First-principles data

ZrVWC2 [R3m] / LDA / density of states within about 0.2 eV of the Fermi level: 0.334 states/eV per atom
Al1 O3 Sc1 [Cm], (100)-plane biaxial strain: -1% / SevenNet-l3i5+D3(BJ) (machine-learned potential) / volume: 10.9 Å³ per atom; vs experiment: unstrained Al1 O3 Sc1 (Pnma): volume = 9.30 Å³/atom (293 K, diffraction)
ordered Cd₀.₂Mg₀.₈O [I-4m2] / PBEsol / formation energy: -2.34 eV per atom
Cd1 Cl1 Hg1 Sb1 [P3m1], pressurized to 0.5 GPa / revPBE+D3(BJ) / volume: 32.9 Å³ per atom